{"formula": "KGaF4 (potassium tetrafluorogallate)", "sg": "I-4m2, tetragonal", "case": "(100) facet, 7.4 Å thick layer", "xc": "DFT-PBEsol", "remark": "doubtful: the pseudopotential, basis or grid may have caused an error", "surface energy σ [J m-2]": -0.04}
{"formula": "MnP-type platinum silicide (001) surface", "case": "12.0 Å thick layer", "expt.": "bulk PtSi (B31, Pnma): band gap 0 eV (a metal, no gap)", "xc": "DFT (LDA)", "theoretical VBM–CBM gap [eV]": 0.00}
{"formula": "C11b NbSi2", "sg": "I4/mmm", "case": "(001) surface, 8.2 Å film", "xc": "DFT-r2SCAN", "remark": "doubtful: it includes the strain energy of another functional's geometry", "surface energy σ [J m-2]": 1.85}
{"formula": "Ru (ruthenium)", "sg": "Fm-3m, cubic", "case": "substitutional Ni, substituted fraction x = 1/27", "xc": "DFT-PBEsol", "unit-cell edge length a [Å]": 3.760, "average bond length at the dopant site (12 nearest neighbors) [Å]": 2.664, "change in average atomic volume [%]": -0.679}
{"formula": "Ga2AlNAs2", "sg": "Pm, monoclinic", "case": "neutral vacancy on the Al sublattice (next to 4 As), 24-atom cell, μ_i = μ_i(pure element)", "xc": "PET-OMat-S (machine-learned potential)", "E_f [eV]": 2.50}
{"formula": "Pb6S3SeTe2 (100) surface", "sg": "C2/m, monoclinic", "case": "19.8 Å thick layer", "xc": "DFT-HSE06", "theoretical E_g (direct) [eV]": 0.972}
{"formula": "PbBr2 (lead bromide)", "sg": "Cmce, orthorhombic", "case": "two-dimensional structure, 2 ML", "xc": "DFT (LDA)", "electron affinity χ [eV]": 4.67}
{"formula": "ordered Ga0.5Al0.5As0.5Sb0.5", "sg": "R3m, rhombohedral", "case": "neutral vacancy on the Ga sublattice, biaxially strained by +0.8% in the (0001) plane (ordered-cell indices), supercell of 28 atoms, chemical potentials of the pure elements", "xc": "MACE-MPA-0+D3(BJ) (machine-learned potential)", "E_f [eV]": 1.89}
{"formula": "Ni2AuBi", "sg": "Fm-3m, cubic", "xc": "DFT-PBEsol", "theoretical VBM–CBM gap [eV]": 0.00}
{"formula": "La2InScO6", "sg": "R3", "xc": "DFT-PBEsol", "m_e* [m_e]": 0.67}
{"formula": "CSi3 (11-20) surface", "sg": "P3m1, trigonal", "case": "6.8 Å thick layer", "xc": "DFT (LDA)", "IP [eV]": 4.79}
{"formula": "C15 ZrZn2", "case": "Mo replacing Zr, substituted fraction x = 1/8", "xc": "PET-OMat-S (machine-learned potential)", "ΔE_sub [eV]": 0.98}
{"formula": "VCrPt4 (100) surface", "sg": "C2/m, monoclinic", "case": "8.4 Å thick layer", "xc": "DFT-PBE", "remark": "not the ground state", "surface energy σ [J m-2]": 1.98}
{"formula": "Zn3S2Se", "sg": "P3m1", "case": "(11-20) surface, 3.9 Å film", "xc": "DFT-PBE", "IP [eV]": 5.96}
{"formula": "CdZnSSe", "sg": "Pmm2", "case": "Cl substituting for S, 1 in 8", "xc": "DFT-PBE", "remark": "doubtful", "ΔE_sub [eV]": 0.58}
{"formula": "ordered Sn0.5Ge0.5 (001) surface", "sg": "Pmma, orthorhombic", "case": "hydrogen-terminated film, 12.5 Å thick", "xc": "PBE+D3(BJ)", "remark": "doubtful", "electronic density of states near the Fermi level (within about 0.2 eV) [states/eV per atom]": 0.051}
{"formula": "CsRbIn2Br3F3", "sg": "R3m, rhombohedral", "xc": "PBE+D3(BJ)", "remark": "doubtful: it includes the strain energy of another functional's geometry", "mixing enthalpy with respect to R3m Cs2In2Br3F3 and R3m Rb2In2Br3F3 [meV atom⁻¹]": 3.037}
{"formula": "Ga3PAsSb", "sg": "P3m1", "case": "Te substituting for Sb, 1 in 4", "xc": "DFT-PBEsol", "unit-cell edge length a [Å]": 4.081, "cell length c [Å]": 9.975, "average bond length at the dopant site (4 nearest neighbors) [Å]": 2.691, "change in average atomic volume [%]": 1.113}
{"formula": "YInN2 (001) surface", "sg": "I4_1/amd, tetragonal", "case": "11.6 Å thick layer", "xc": "LAK", "IP [eV]": 3.86}
{"formula": "Ni4GeSi3", "sg": "Pmm2", "xc": "DFT-r2SCAN", "remark": "doubtful: the k-mesh, or the interpolation on it, may be too coarse", "unit-cell edge length a [Å]": 3.275, "unit-cell edge length b [Å]": 6.110}
{"formula": "alpha-germanium monosulfide", "case": "two-dimensional structure, 2 ML", "expt.": "GeS (orthorhombic (GeS-type, Pnma)): ionisation energy 5.7 eV (photoemission)", "xc": "HSE06@PBE", "IP [eV]": 5.30}
{"formula": "Bi2InSbTe6", "case": "Pb substituting for Bi (site 2 of 2) in a sheet, 1 in 4", "xc": "HSE03", "remark": "doubtful", "net spin magnetization integrated over the cell [μ_B]": 0.498, "highest spin magnetic moment among all atomic sites [μ_B]": 0.065}
{"formula": "MnS2 (manganese disulfide)", "sg": "Pa-3, cubic", "expt.": "MnS2 (pyrite, Pa-3): ordered moment 5 μB (for Mn)", "xc": "DFT-PBEsol", "spin polarization near the Fermi level [%]": -94.60, "highest spin magnetic moment among all atomic sites [μ_B]": 1.097}
{"formula": "hcp cadmium (0001) surface", "case": "10.6 Å thick layer", "expt.": "Cd (P63/mmc): work function 4.22 eV (relatively uncertain, contact potential difference)", "xc": "DFT-r2SCAN", "workfunction [eV]": 3.90}
{"formula": "α-LiAlO2", "sg": "R-3m", "xc": "DFT-PBEsol", "static ε_r": 11.2}
{"formula": "SrMgAlTaO6", "sg": "F-43m, cubic", "xc": "DFT-PBEsol", "remark": "doubtful: it includes the strain energy of another functional's geometry", "mixing enthalpy with respect to Fm-3m Sr2AlTaO6 and Fm-3m Mg2AlTaO6 [meV atom⁻¹]": 8.795}
{"formula": "SiWN2 (11-20) surface", "sg": "P3m1, trigonal", "case": "8.7 Å thick layer", "xc": "MACE-MPA-0 (machine-learned potential)", "surface energy σ [J m-2]": 1.76}
{"formula": "Ag (silver)", "case": "(111)-oriented film, thickness ≈ 9 Å, Fe substituted for the outermost Ag", "xc": "DFT-PBE", "electronic density of states near the Fermi level (within about 0.2 eV) [states/eV per atom]": 1.236, "spin polarization near the Fermi level [%]": -76.43, "highest spin magnetic moment among all atomic sites [μ_B]": 3.089}
{"formula": "AlCu (11-20) surface", "sg": "P-6m2, hexagonal", "case": "11.0 Å thick layer", "xc": "DFT-r2SCAN", "workfunction [eV]": 4.10}
{"formula": "zincblende aluminum antimonide (110) surface", "case": "17.4 Å thick layer", "xc": "SevenNet-l3i5 (machine-learned potential)", "surface energy σ [J m-2]": 0.47}
{"formula": "PbFBr", "sg": "P4/nmm", "case": "Te substituting for Br, 1 in 8", "xc": "DFT-PBEsol", "ΔE_sub [eV]": 2.76}
{"formula": "ordered W0.5Mo0.5PI", "sg": "Pmc2_1, orthorhombic", "xc": "MACE-MPA-0 (machine-learned potential)", "remark": "doubtful: it includes the strain energy of another functional's geometry", "enthalpy of formation [eV per atom]": 0.05}